compound & space group & case & method & remark & result & measured \\
\hline
Co2NiIn & P4/mmm & - & MACE-MPA-0 (machine-learned potential) & doubtful: it relaxed to a cell whose proportions differ from the given one's by over 8%; without LO-TO splitting & highest-frequency Γ mode without LO–TO splitting 231 cm^-1 & - \\
C18Br6 & Fdd2 & - & r²SCAN+D3(BJ) & - & largest C–ligand distance in the first coordination shell 1.387 Å & - \\
Cs2GeCl2At2 & I4/mmm, tetragonal & on the lattice of Cs2SnCl2At2 & TASK & - & average electron effective mass 0.40 m_0 & - \\
SnSi4 & Imm2, orthorhombic & - & r²SCAN & - & ΔEf 0.10 eV per atom & - \\
CdSr2O3 & Immm & - & GGA-PBEsol & - & volume per atom 15.4 A^3/atom & - \\
CsMnVCl6 & P312 & - & MACE-MPA-0 (machine-learned potential) & without LO-TO splitting & highest-frequency Γ mode without LO–TO splitting 299 cm^-1 & - \\
BiS & P-3m1, trigonal & - & rev-vdW-DF2 & doubtful & density of states within about 0.4 eV of the Fermi energy 0.162 states/eV per atom & - \\
Fe2Co3 & R-3m & - & MVS & - & magnetization M 2.30 Bohr magnetons per atom & - \\
CeZnPb & P6_3/mmc, hexagonal & - & r²SCAN & - & density of states within about 0.2 eV of the Fermi energy 1.540 states/eV per atom; near-EF spin polarization 53.82 %; largest local spin magnetic moment μ_spin 0.970 μ_B & - \\
W2CrMn & Fm-3m & on the lattice of V2CrMn & PBEsol+SOC & - & magnetization M 0.00 Bohr magnetons per atom & - \\
ZnCN2 & P6_3/mmc, hexagonal & - & HSE & - & calculated min. direct gap 3.222 eV & - \\
CoPdAs & Pnma, orthorhombic & - & LDA & - & volume per atom 12.8 A^3/atom & - \\
HgMg3S4 & R3m, rhombohedral & - & AM05 & doubtful: it includes the strain energy of another functional's geometry & ΔEf -1.04 eV per atom & - \\
Ag2HgSnSTe3 & Cm, monoclinic & -1.6% biaxial strain in the (010) plane & PBEsol0 & doubtful & calculated bandgap 0.84 eV & - \\
Zr2Ru6C & Fm-3m, cubic & - & GGA-PBEsol & - & minimum optical phonon frequency ω_min at the Γ point (imaginary modes negative) 128.1 cm^-1; optical reflectivity at a wavelength of 589 nm 48.12 %; real part of the complex refractive index at 193 nm 1.357; imaginary refractive index (193 nm) 2.591 & - \\
Ba2Y2Si2O & I4/mmm, tetragonal & - & r²SCAN & - & volume per atom 27.4 A^3/atom & - \\
Nb5Ir7 & Pmm2, orthorhombic & +3.6% biaxial strain in the (001) plane, other dimensions held & r²SCAN & - & density of states within about 0.4 eV of the Fermi energy 0.847 states/eV per atom; strain energy per atom 70.11 meV atom⁻¹; direction-averaged in-plane stress σip (positive for tension) 17.88 GPa & - \\
CaLaGaPb & Amm2, orthorhombic & - & PET-OMat-S (machine-learned potential) & without LO-TO splitting & highest-frequency Γ mode without LO–TO splitting 159 cm^-1 & - \\
antiperovskite Ba3SnO & Pm-3m, cubic & -1.5% biaxial strain in the (001) plane & WC & - & volume per atom 30.8 A^3/atom & unstrained Ba3SnO (Pm-3m): volume 32.34 Å³/atom (diffraction) \\
Na2CdBr4 & Cmmm, orthorhombic & - & LDA & doubtful & harmonic average of the effective mass of holes over crystal directions 2.013 m_0 & - \\
Rh5Sn3 & Cmmm, orthorhombic & -3.6% biaxial strain in the (001) plane & GGA-PBEsol & - & density of states within about 0.2 eV of the Fermi energy 0.637 states/eV per atom; strain energy per atom 42.16 meV atom⁻¹; direction-averaged in-plane stress σip (positive for tension) -12.57 GPa & - \\
FeMnAl2 & P4/mmm & - & WC & - & magnetization M 0.60 Bohr magnetons per atom & FeMnAl2 (alloy, Pm-3m): saturation moment per atom 0.4725 μB (5 K, vibrating sample magnetometry) \\
Cs2Sr2PAs & P4mm, tetragonal & -2.25% biaxial strain in the (001) plane & GGA-PBEsol & - & strain energy per atom 4.408 meV atom⁻¹; direction-averaged in-plane stress σip (positive for tension) -0.804 GPa & - \\
ZrTi3Se12 & Cm, monoclinic & +1% uniaxial strain along [100] & GFN1-xTB (tight binding) & doubtful & strain energy per atom 1.418 meV atom⁻¹; σ_uniaxial (tensile > 0) 2.228 GPa & - \\
RbLiGeF6 & P312 & +1% biaxial strain in the (11-20) plane & GGA-PBEsol & - & volume per atom 15.6 A^3/atom & - \\
V3W2 & R-3m, rhombohedral & - & SevenNet-l3i5 (machine-learned potential) & - & volume per atom 14.5 A^3/atom & - \\
CoAu2Pd & P4/mmm & - & GGA-PBEsol & without LO-TO splitting & highest-frequency Γ mode without LO–TO splitting 218 cm^-1 & - \\
Sn3Ge2Si7 & Cm, monoclinic & - & LDA & - & density of states within about 0.4 eV of the Fermi energy 0.112 states/eV per atom & - \\
CuInSeS & C2, monoclinic & P1 order with 50% unlike pairs & LDA & doubtful: it includes the strain energy of another functional's geometry & configurational energy (Cc ordering taken as zero) 63.91 meV atom⁻¹ & - \\
MgY2Se4 & Ama2, orthorhombic & - & PET-MAD-S 1.6+D3(BJ) (machine-learned potential) & - & configurational energy (I-4 ordering taken as zero) 16.33 meV atom⁻¹ & - \\
W3Se4 & P6_3/m, hexagonal & - & r²SCAN & - & D_calc 9.999 g/cm³; nearest-neighbor distance averaged over all atoms 2.546 Å; unit-cell edge length a 9.987 Å; c-axis lattice parameter 3.335 Å; average distance from the W site to its 8 nearest neighbors 2.658 Å & - \\
Sr4Sn3Si & Pmm2, orthorhombic & +3% uniaxial strain along [001] & LDA & - & calculated bandgap 0.00 eV & - \\